Within PBE0@PBE, Ge3SiO8 in Immm (-1.2% uniaxial strain along [100]) is found to have a theoretical min. direct gap of 4.647 eV.
A two-dimensional crystal of Sn3SO6 was studied in GLLB-SC, where its theoretical min. direct gap equals 3.917 eV.
Within HSE06@PBE, In3Al3P4As2 in Cm is found to have a theoretical min. direct gap of 2.183 eV.
As measured, unstrained InS (β, orthorhombic) has a smallest direct gap of 2.58 eV. Within HSE06, InS in P63/mmc (on the lattice of InSe) is found to have a theoretical min. direct gap of 1.066 eV.
Within LDA, tetragonal ZnSnO2 in No. 99 is found to have a theoretical min. direct gap of 1.784 eV.
Within RPBE, tetragonal Ba8Sb4OH2 in No. 139 (+1.2% biaxial strain in the (001) plane) is found to have a theoretical min. direct gap of 0.993 eV.
tetragonal ordered Cd0.5Hg0.5Te in No. 115 (at 3 GPa) was studied in PBE (remark: doubtful: the gap is so narrow that the bands may be crossed or inverted), where its theoretical min. direct gap equals 0.123 eV.
Within PBEsol+D3(BJ), monoclinic BiSbSeTe2 in No. 11 (+1.6% biaxial strain in the (010) plane) (remark: doubtful: the gap is so narrow that the bands may be crossed or inverted) is found to have a theoretical min. direct gap of 0.250 eV.
hexagonal MoSSe in No. 187 was studied in HSE06@PBE, where its theoretical min. direct gap equals 1.410 eV.
Within r2SCAN, tetragonal ordered Sr0.5Ca0.5Zr0.5Ti0.5O3 in No. 82 (+2% uniaxial strain along [100], other dimensions held) is found to have a theoretical min. direct gap of 3.333 eV.
Within HSE06, half-Heusler TiCoSb (-3% biaxial strain in the (111) plane) is found to have a theoretical min. direct gap of 2.523 eV.
Ga2Al2SbAs3 in Fmm2 was studied in GW (G0W0@PBE), where its theoretical min. direct gap equals 1.358 eV.
Within GW (G0W0@PBE), trigonal MgCdZnS3 in No. 156 is found to have a theoretical min. direct gap of 2.830 eV.
monoclinic Ga2InBAs4 in No. 6 (+3.6% biaxial strain in the (001) plane, other dimensions held) was studied in r2SCAN (remark: doubtful: the gap is so narrow that the bands may be crossed or inverted), where its theoretical min. direct gap equals 0.045 eV.
monoclinic Ga2Al2GeO8 in No. 12 (-0.5% uniaxial strain along [010]) was studied in r2SCAN+rVV10, where its theoretical min. direct gap equals 3.720 eV.
Within HSE06@PBE, LiLaMo2O8 in I-4 (at 2 GPa) is found to have a theoretical min. direct gap of 5.285 eV.
Within HSE03, tetragonal ordered Hf0.5Ti0.5O2 in No. 115 is found to have a theoretical min. direct gap of 3.687 eV.
tetragonal ordered PbZr0.5Ti0.5O3 in No. 123 was studied in HSEsol, where its theoretical min. direct gap equals 2.866 eV.
Within HSE06, orthorhombic W2MoSi6 in No. 21 (+1.5% uniaxial strain along [100]) is found to have a theoretical min. direct gap of 1.003 eV.
In experiments on Mg0.5Zn0.5O (alloy, P63mc), the band gap is 4.5 eV (film). tetragonal ordered Mg0.5Zn0.5O in No. 122 (+1% biaxial strain in the (100) plane, other dimensions held) was studied in HSE06@PBE, where its theoretical min. direct gap equals 3.717 eV.
Within PBEsol, orthorhombic Sr2Ca2As2O in No. 35 is found to have a theoretical min. direct gap of 1.232 eV.
Within HSE06@PBE, Zr5S9Se in P3m1 (on the lattice of Sn5S9Se) is found to have a theoretical min. direct gap of 2.098 eV.
In the lab, Sn (α, Fd-3m) at ambient pressure shows a band gap of 0.0 eV (300 K). Within r2SCAN, alpha-Sn (at 6 GPa) is found to have a theoretical min. direct gap of 0.336 eV.
Within B3LYP+D3(BJ), InGa3Al2N6 in Cm is found to have a theoretical min. direct gap of 3.318 eV.
Within HSE06, tetragonal Pb2SnTiO6 in No. 123 is found to have a theoretical min. direct gap of 3.025 eV.
Within PBE, trigonal ordered Sc0.5In0.5N in No. 156 (+3.6% biaxial strain in the (0001) plane, other dimensions held) is found to have a theoretical min. direct gap of 1.130 eV.
orthorhombic GeZrO3 in No. 38 was studied in HSE06@PBE, where its theoretical min. direct gap equals 4.205 eV.
When CsPbCl1.5Br1.5 (alloy, Pnma) at ambient pressure is measured, the band gap is 2.6 eV (diffuse reflectance). tetragonal ordered CsPbCl1.5Br1.5 in No. 115 (at 4 GPa) was studied in r2SCAN, where its theoretical min. direct gap equals 1.582 eV.
Within PBE, hexagonal MgSc2C2 in No. 187 (remark: doubtful: the gap is so narrow that the bands may be crossed or inverted) is found to have a theoretical min. direct gap of 0.143 eV.
orthorhombic Mg6SeTe5 in No. 65 (+0.8% biaxial strain in the (001) plane) was studied in LDA, where its theoretical min. direct gap equals 0.318 eV.
Within PBEsol0, trigonal ordered Mg0.5Zn0.5S0.5Se0.5 in No. 156 (+0.8% uniaxial strain along [0001]) is found to have a theoretical min. direct gap of 3.616 eV.
Measurements on unstrained BAs (zinc blende, F-43m) find a smallest direct gap of 4.12 eV (300 K, spectroscopic ellipsometry). Within GW (G0W0@PBE), cubic BAs (-0.5% biaxial strain in the (001) plane) is found to have a theoretical min. direct gap of 4.042 eV.